Computed values

Q: What does DFT (PBEsol) give for tetragonal ordered SrHf0.25Ti0.25Zr0.5O3 (P4/m)?
A: The volume is 13.2 Å³/atom.

Task: estimate the PBE+D3(BJ) result for trigonal ordered GaTe0.5Se0.125S0.375 (P3m1).
Answer: volume 26.0 Å³/atom

Q: What does DFT (r2SCAN) give for monoclinic HfNbNO3 (P21)?
A: The volume is 11.1 Å³/atom.

Task: estimate the revPBE+D3(BJ) result for B1 ZnO.
Answer: volume 9.9 Å³/atom
In the lab, ZnO (P63mc) shows a volume of 11.80 Å³/atom (diffraction).

Task: estimate the DFT (PBE) result for rhombohedral Ag2In (R-3m).
Answer: volume 20.1 Å³/atom

Task: estimate the DFT (PBEsol) result for orthorhombic ordered LiAl0.5Ga0.5O2 (C2221).
Answer: volume 11.0 Å³/atom

Q: What does SevenNet-0 (machine-learned potential) give for monoclinic Al2InGa3Sb6 (C2)?
A: The volume is 24.9 Å³/atom.

Q: What does PBE+D3 give for monoclinic SnSSe (P21/m)?
A: The volume is 25.0 Å³/atom.

Q: What does PET-OMAD-S (machine-learned potential) give for cubic Ag (Im-3m)?
A: The volume is 16.7 Å³/atom.
As measured, Ag (Fm-3m) has a volume of 16.87 Å³/atom (diffraction).

Task: estimate the DFT (PBEsol) result for Cd5ZnP2Bi2 (Cmmm).
Answer: volume 27.0 Å³/atom

Task: estimate the SevenNet-0 (machine-learned potential) result for tetragonal PbF2 (P41212) (remark: doubtful: it relaxed to a cell whose proportions differ from the given one's by over 8%).
Answer: volume 20.4 Å³/atom
When PbF2 (Fm-3m) is measured, the volume is 17.38 Å³/atom (diffraction).

Q: What does PET-OMAD-S (machine-learned potential) give for In2GaAlP4 (Pm)?
A: The volume is 22.8 Å³/atom.

Q: What does DFT (PBEsol) give for rhombohedral ordered Ga0.5Al0.5N (R3m)?
A: The volume is 10.9 Å³/atom.

Task: estimate the PET-OMAD-S+D3(BJ) (machine-learned potential) result for tetragonal ordered LiZnAs0.5P0.5 (P-4m2).
Answer: volume 15.3 Å³/atom

Q: What does PET-OMat-S (machine-learned potential) give for CeFeCoP2 (I-4m2)?
A: The volume is 14.9 Å³/atom.

Task: estimate the DFT (PBEsol) result for rhombohedral NiCu4 (R-3m).
Answer: volume 11.1 Å³/atom

Task: estimate the PBEsol+D3(BJ) result for monoclinic ordered Sn0.25Ge0.25Si0.5O2 (Pm).
Answer: volume 9.3 Å³/atom

Task: estimate the PET-OMat-S (machine-learned potential) result for trigonal ordered Si0.5Ge0.25Sn0.25 (P3m1).
Answer: volume 24.9 Å³/atom

Q: What does PET-OMat-S (machine-learned potential) give for orthorhombic ordered Cd0.5Zn0.5Se0.25S0.75 (Fmm2)?
A: The volume is 23.9 Å³/atom.

Task: estimate the DFT (PBE) result for IrPd (P4/mmm).
Answer: volume 14.8 Å³/atom

Q: What does DFT (PBEsol) give for tetragonal Cu2SiO4 (I41/amd)?
A: The volume is 10.5 Å³/atom.

Task: estimate the PET-OMAD-S (machine-learned potential) result for orthorhombic Ag2LuB6 (Cmmm).
Answer: volume 10.3 Å³/atom

Q: What does DFT (PBE) give for monoclinic ordered Sn0.2Ge0.8Te (Cm)?
A: The volume is 29.8 Å³/atom.

Task: estimate the DFT (PBEsol) result for tetragonal ordered Mg0.5Zn0.5O (P-4m2).
Answer: volume 11.8 Å³/atom